Computed values

GGA-PBEsol predicts that PtCo2Ni in P3m1 (remark: doubtful) has a density of states N(E) averaged over approximately EF ± 0.2 eV of 0.862 states/eV per atom. GGA-PBE predicts that In3PSb2 in I-4m2 (+1.5% biaxial strain in the (001) plane, other dimensions held) has a ΔE vs. the undeformed cell of 4.222 meV/atom and a mean in-plane normal stress in the tension-positive convention of 1.328 GPa. LDA gives Cs2AgSbCl6 double perovskite in Fm-3m (+2% biaxial strain in the (110) plane) a theoretical smallest direct gap of 2.066 eV. LDA predicts that ordered GaP0.2As0.8 in R3m has a directional harmonic mean hole mass ⟨1/mh*⟩⁻¹ of 0.074 m_0. rev-vdW-DF2 predicts that SnMoTe4 in P2/m has a mean atomic volume of 28.7 A^3/atom. SevenNet-l3i5 (machine-learned potential) predicts that wurtzite LiF in P63mc (at 6 GPa) has a mean atomic volume of 9.1 A^3/atom. As measured, LiF (Fm-3m) at ambient pressure has a volume of 8.17 Å³/atom (diffraction). GGA-PBEsol predicts that intermetallic LiHfZr2 in Pmm2 (at 1.5 GPa) has a lattice parameter a of 3.004 angstrom, a cell length b of 5.000 angstrom, a unit-cell parameter c of 5.449 angstrom, a density of 7.464 g/cm^3, an average nearest-neighbor distance ⟨dNN⟩ of 3.004 angstrom and a distance from hafnium to the closest atom in its first coordination shell of 3.004 angstrom. SevenNet-0 (machine-learned potential) predicts that ilmenite-type LiNbO3 in R-3 has an E − E(R-3c) of -5.56 meV/atom. PET-OMat-S (machine-learned potential) gives TiHfCN in P4/mmm (+2% biaxial strain in the (001) plane) a mean atomic volume of 11.5 A^3/atom. CHGNet 0.3.0 (machine-learned potential) gives calcium gold arsenide (Ca2AuAs) in Fm-3m (+3% biaxial strain in the (110) plane, other dimensions held) (remark: without LO-TO splitting) a highest optical phonon frequency at Γ of 129 1/cm. r²SCAN predicts that 3C-GeC (+3.6% uniaxial strain along [111]) has a softest optical mode frequency at q = 0 (negative if unstable) of 619.6 1/cm, a direction-averaged optical dielectric constant of 7.796, a n_avg (long-wavelength limit, mean over directions) of 2.792 and an optical birefringence (extraordinary minus ordinary) of 0.121. MACE-MPA-0+D3(BJ) (machine-learned potential) gives AlNbN2Br2 in Pm (remark: doubtful: it relaxed to a cell whose proportions differ from the given one's by over 8%) a mean atomic volume of 18.8 A^3/atom.